Computed values

Na2O2Sr (P-3m1, no. 164), (11-20) slab, 9.4 Å film
functional: TM
remark: doubtful: it includes the strain energy of another functional's geometry
surface energy per unit area: 1.0 J/m²

Mo4S6Se4Ta (Cm, no. 8), bismuth-on-selenium substitution (site 2 of 4), 1 in 8
functional: r2SCAN+D3(BJ)
unit-cell edge length a: 12.75 Å
b: 3.277 Å
lattice parameter c: 14.73 Å
average distance from the dopant site to its 3 nearest neighbors: 2.870 Å
change in average atomic volume: 1.794 %

B2BaBi2O7 (R32, no. 155)
functional: HSE06
me*: 0.58 mₑ

La4Fe4Si3Ge5 (Cm)
functional: HSE06
remark: doubtful: it includes the strain energy of another functional's geometry
ΔHf: -0.3 eV per atom

Y2Cu3Zn4Al (P-4m2)
functional: SOGGA
average DOS within approximately ±0.4 eV of the Fermi level: 0.550 states/eV per atom

Ca2V2O7 (C2/m), (110) surface, 5.6 Å film
functional: HISS
computed direct gap Eg,dir: 5.692 eV
measured: bulk Ca2V2O7 (P-1): band gap 2.67 eV (powder, UV-visible absorption edge)

ordered GaAs0.75Sb0.25 (I-42m, no. 121)
functional: HSE06
computed largest spacing between adjacent energy levels near the Fermi level: 1.017 eV
computed highest occupied to lowest unoccupied eigenvalue gap: 1.017 eV
measured: GaAs0.75Sb0.25 (alloy, F-43m): band gap 1.08 eV (film, 300 K, photoemission)

Al8Cu2IrRu (C222, no. 21), neutral copper vacancy (next to 8 Al and 2 Ru), 36-atom cell, from the pure elements
functional: HSE06
remark: doubtful: it includes the strain energy of another functional's geometry
ΔEf: 1.1 eV